Calculated properties

Crystal & Symmetry & System & Method & Remark & Result & experimental value \\
\hline
V$_{6}$Ta$_{4}$GeSi & P$\bar{3}$m1 & +2% biaxial strain in the (0001) plane & PET-OMAD-S (machine-learned potential) & - & volume 15 Å³/atom & - \\
Cs$_{3}$TeO$_{3}$F$_{3}$ & R3 & - & DFT-PBEsol & - & bulk modulus 32 GPa & - \\
V2Nb3MoC4 & P3m1 & - & RPA@r2SCAN & doubtful: it includes the strain energy of another functional's geometry & energy of formation -0.2 eV/atom & - \\
SrBi2SnO6 & R3 & -2.4% biaxial strain in the (10-10) plane & LAK & - & mean electron mass 0.65 m_e & - \\
Ag$_{8}$Ti & I4/mmm & - & EAM (force field) & - & shear modulus (Hill average) 30.09 GPa; Young's modulus (Hill average) 81.61 GPa; elastic constant C11 147.6 GPa; elastic constant C12 51.93 GPa; elastic constant C13 84.35 GPa; elastic constant C33 114.4 GPa & - \\
CdAg3 & P63/mmc & +1.5% biaxial strain in the (0001) plane & DFT (r2SCAN) & - & volume 18 Å³/atom & - \\
Rb2SiSb2 & Ibam & +1% biaxial strain in the (010) plane & r2SCAN+D3(BJ)-ATM & - & energy relative to the unstrained cell 1.181 meV/atom; mean in-plane stress, positive in tension 0.480 GPa & - \\
AlBiF$_{6}$ & R$\bar{3}$ & - & SevenNet-0 (machine-learned potential) & - & shear modulus (Hill average) 19.61 GPa; Young's modulus (Hill average) 44.39 GPa; elastic constant C11 43.14 GPa; elastic constant C12 -6.77 GPa; elastic constant C13 18.00 GPa; elastic constant C33 53.34 GPa & - \\
Al$_{2}$Ru$_{3}$Mn & P4/mmm & - & DFT-PBEsol & not the ground state & density of states within about 0.2 eV of the Fermi level 0.644 states/eV per atom; spin polarisation near the Fermi level 29.47 %; shear modulus (Hill average) 123.3 GPa; Young's modulus (Hill average) 313.8 GPa; elastic constant C11 351.4 GPa; elastic constant C12 169.1 GPa & - \\
Ti$_{3}$TaSiC$_{2}$ & Cmcm & - & vdW-DF3-opt2 & - & volume 13 Å³/atom & - \\
CrSeBr & C2/m & spins up-up-down & r2SCAN+rVV10 & - & largest spin moment on one atom 2.870 μB; energy relative to the parallel start 64.83 meV per Cr atom & - \\
Al$_{5}$Ag$_{3}$ & Cm & - & DFT (r2SCAN) & - & density of states within about 0.2 eV of the Fermi level 0.239 states/eV per atom & - \\
NaLiMnS2 & Cm & - & DFT (LDA) & - & calculated band gap 1.2 eV & - \\
Pd$_{2}$Ti & I4/mmm & -3% uniaxial strain along [100] & DFT (r2SCAN) & - & density of states within about 0.2 eV of the Fermi level 0.535 states/eV per atom; mean Fermi velocity 3.816 10⁵ m/s; energy relative to the unstrained cell -4.079 meV/atom; uniaxial stress, positive in tension 1.131 GPa & - \\
Ni$_{3}$Mn$_{2}$CoW$_{6}$ & P4mm & on the lattice of Fe6CoMn2Ni3 & MGGAC & - & calculated band gap 0.0 eV & - \\
Ni$_{2}$CuSe$_{4}$ & C2/m & - & MACE-MPA-0 (machine-learned potential) & without LO-TO splitting & top optical phonon 189 cm-1 & - \\
In$_{3}$Au$_{3}$Ni$_{3}$Pd & P3m1 & - & r2SCAN+rVV10 & - & density of states within about 0.2 eV of the Fermi level 0.496 states/eV per atom & - \\
Cr$_{2}$Sc$_{2}$Pb$_{3}$As$_{2}$O$_{5}$ & I4/mmm & - & SevenNet-l3i5 (machine-learned potential) & - & volume 17 Å³/atom & - \\
CClF$_{3}$ & Cmc2$_{1}$ & at 3 GPa & r2SCAN+D3(BJ) & doubtful & hole mass (harmonic mean over directions) 4.075 m_e & - \\
K2MgCoH6 & P-3m1 & - & rev-vdW-DF2+SOC & - & density of states within about 0.2 eV of the Fermi level 0.305 states/eV per atom & - \\
CrNb$_{8}$ & I4/mmm & - & DFT (r2SCAN) & - & lowest optical phonon at the zone centre (negative if imaginary) 109.9 cm⁻¹ & - \\
Mo$_{3}$VB$_{4}$ & Cmc2$_{1}$ & Cmc21 order with 50% unlike pairs & DFT (r2SCAN) & - & calculated band gap 0.0 eV & - \\
WNbB$_{2}$ & P$\bar{1}$ & - & DFT (r2SCAN) & - & density of states within about 0.4 eV of the Fermi level 0.340 states/eV per atom; energy relative to the Amm2 order 3.480 meV/atom & - \\
tellurite (TeO$_{2}$) & - & - & rev-vdW-DF2 & - & mean electron mass 0.50 m_e & - \\
Co3Ni5 & P4/mmm & - & EAM (force field) & - & shear modulus (Hill average) 76.97 GPa; Young's modulus (Hill average) 202.1 GPa; elastic constant C11 310.8 GPa; elastic constant C12 78.61 GPa; elastic constant C13 151.9 GPa; elastic constant C33 233.6 GPa & - \\
CdPd$_{3}$ & P6$_{3}$/mmc & - & LDA+SOC & - & calculated band gap 0.0 eV & - \\
AgUSb$_{2}$ & P4/nmm & - & BEEF-vdW & - & density of states within about 0.2 eV of the Fermi level 1.484 states/eV per atom; spin polarisation near the Fermi level 89.74 %; largest spin moment on one atom 2.516 μB & - \\
R-Nb$_{2}$O$_{5}$ & - & +1.2% uniaxial strain along [001] & DFT (r2SCAN) & - & volume 14 Å³/atom & unstrained Nb2O5 (C2/m): volume 14.64 Å³/atom (diffraction) \\
BaPtAs2 & Cmcm & - & r2SCAN-L & doubtful: it includes the strain energy of another functional's geometry & energy of formation -0.9 eV/atom & - \\
C$_{10}$H$_{10}$O$_{4}$Te$_{2}$ & P$\bar{1}$ & at 0.5 GPa & r2SCAN+D3(BJ) & - & calculated smallest direct gap 2.922 eV & - \\
RuZr$_{3}$Hf$_{3}$Sb$_{2}$ & P$\bar{6}$2m & - & DFT-PBEsol & - & density of states within about 0.2 eV of the Fermi level 0.917 states/eV per atom & - \\
CdK$_{2}$Cl$_{4}$ & C2/m & - & DFT-PBEsol & doubtful & lattice constant c 8.194 Å; mean distance from the Cd site to its 2 nearest neighbours 2.556 Å & - \\